formula & space group & case & functional & result & measured \\
\hline
WTiTe$_8$ & P422 & - & PBE & compression modulus 32 GPa & - \\
tetragonal perovskite TiSnO$_3$ & - & - & PBE+U & volume 14 Å3/atom & - \\
HfZrN2 & C2/m & - & SevenNet-l3i5 (machine-learned potential) & ΔE$_f$ -1.7 eV atom⁻¹ & - \\
Sn$_6$Mn$_6$Hf & P6/mmm & biaxially strained by +0.75% in the (0001) plane & PBE & unit cell dimension a 5.434 angstrom; c-axis length 8.935 angstrom; crystal density 8.869 g/cc; mean nearest-neighbour distance 2.748 angstrom; shortest Mn–X distance (X in the first shell) 2.710 angstrom; d$_{max}$ from Mn to its first coordination shell 2.811 angstrom & unstrained Sn6Mn6Hf (P6/mmm): a = 5.449, c = 8.977 Å (300 K, neutron powder diffraction) \\
PbTaCSn & P3m1 & - & PET-OMat-S (machine-learned potential) & volume 22 Å3/atom & - \\
NbZr2O6 & Immm & at 4 GPa & r2SCAN & density of states within about 0.2 eV of the Fermi energy 0.627 states/eV per atom & - \\
C11b Ni$_2$Ta & - & - & PBE & ΔE$_f$ -0.3 eV atom⁻¹ & - \\
cristobalite-type GeO$_2$ & P4$_1$2$_1$2 & biaxially strained by -1.6% in the (001) plane & PBE & volume 15 Å3/atom & unstrained GeO2 (P42/mnm): volume 9.20 Å³/atom (diffraction) \\
ZnCdTe$_2$ & R3m & cell parameters taken from MnZnTe$_2$ & LDA & mean nearest-neighbour distance 2.583 angstrom; Cd-site bond length averaged over the 4 nearest neighbours 2.685 angstrom & - \\
SnTiBa$_2$O$_6$ & I4/mmm & cell parameters taken from Sr$_2$TiSnO$_6$ & SCAN & calculated direct gap E$_g$,dir 3.892 eV & - \\
AlGaInP$_3$ & P3m1 & - & GFN1-xTB (tight binding) & elastic stiffness coefficient c$_{44}$ 29.09 GPa; VRH Poisson's ratio 0.298; empirically estimated Vickers hardness 4.971 GPa; speed of sound (longitudinal, polycrystalline) 5.619 km/s; transverse wave speed c$_T$ in a polycrystalline solid 3.012 km/s; Debye temperature Θ$_D$ from the average sound velocity 351.0 K & - \\
Pt$_4$SiGe & P$\bar{6}$m2 & - & MACE-MPA-0 (machine-learned potential) & ΔE$_f$ -0.3 eV atom⁻¹ & - \\
NbAlAs$_2$Cl$_2$ & P2/m & - & rev-vdW-DF2 & volume 21 Å3/atom & - \\
WTiSi$_4$ & Amm2 & ε_[100] = -2%, uniaxial & PET-MAD-S 1.6 (machine-learned potential) & volume 14 Å3/atom & - \\
ZnMgO$_2$ & P3m1 & - & GW (G0W0 from PBE) & calculated energy band gap 3.4 eV & Mg0.5Zn0.5O (alloy): band gap 4.5 eV (film) \\
MnP-type SnPd & - & biaxially strained by -0.5% in the (010) plane & MACE-MPA-0 (machine-learned potential) & E$_{strained}$ − E$_{unstrained}$ 0.145 meV atom⁻¹; average in-plane stress (tensile positive) -0.235 GPa & - \\
TiMo2ReTe8 & P-6m2 & at 1 GPa & LDA & calculated energy band gap 0.0 eV & - \\
HgSnPb$_2$Te$_4$ & P4/mmm & - & PBE & density of states within about 0.4 eV of the Fermi energy 0.265 states/eV per atom & - \\
CdB2HfO6 & R-3 & - & HSE06 & calculated energy band gap 5.8 eV & - \\
Li$_5$Cl$_4$Br & Immm & - & CHGNet 0.3.0+D3(BJ) (machine-learned potential) & volume 17 Å3/atom & - \\
Bi$_2$Pd$_3$Se$_2$ & C2/m & biaxially strained by +3% in the (010) plane & PBE & density of states within about 0.4 eV of the Fermi energy 0.325 states/eV per atom; E$_{strained}$ − E$_{unstrained}$ 9.074 meV atom⁻¹; average in-plane stress (tensile positive) 2.082 GPa & - \\
SnGeTe$_2$ & P4/mmm & - & PET-OMAD-S (machine-learned potential) & ΔE$_f$ -0.2 eV atom⁻¹ & - \\
SnZrSe$_4$ & P2/m & - & rev-vdW-DF2 & Zr-site bond length averaged over the 6 nearest neighbours 2.710 angstrom & - \\
NbTiMoN3 & Amm2 & +1.6% biaxial strain in the (001) plane & LDA & volume 10 Å3/atom & - \\
CuPt-ordered Ga$_2$PAs & - & ε_[0001] = -1.5%, uniaxial & PBE & E$_{strained}$ − E$_{unstrained}$ 2.252 meV atom⁻¹; tension-positive uniaxial stress -2.066 GPa & - \\
Pd4Au3Ag2Sn3 & P-3m1 & - & PET-OMat-S (machine-learned potential) & volume 18 Å3/atom & - \\
SiSSe & P3m1 & sheared by +2.25% between the [1$\bar{1}$00] and [0001] axes & GW (G0W0 from PBE) & calculated direct gap E$_g$,dir 2.253 eV & - \\
3R-WS$_2$ & - & under biaxial strain of -2.25% in the (0001) plane, other dimensions fixed & PBE+D3(BJ) & hole effective mass (harmonic mean over directions) 0.692 m0; E$_{strained}$ − E$_{unstrained}$ 18.25 meV atom⁻¹; average in-plane stress (tensile positive) -7.674 GPa & WS2 (single layer, P63/mmc): hole mass 0.4 m_e (monolayer, film, 110 K, ARPES) \\
cassiterite (SnO$_2$) & - & ε_[001] = +1.6%, uniaxial & MACE-MPA-0 (machine-learned potential) & volume 13 Å3/atom & unstrained SnO2 (P42/mnm): volume 11.92 Å³/atom (diffraction) \\
V$_4$SrCs$_2$O$_{12}$ & P4/mmm & ε_[001] = +3%, uniaxial & AM05 & hole effective mass (harmonic mean over directions) 3.182 m0 & - \\
ZrSiS & P4/nmm & - & RPBE & minimum optical phonon frequency ω$_{min}$ at the Γ point (imaginary modes negative) 127.3 cm^-1 & - \\
PdFeB & Ima2 & - & r2SCAN & magnetic moment per atom 0.9 Bohr magnetons per atom & - \\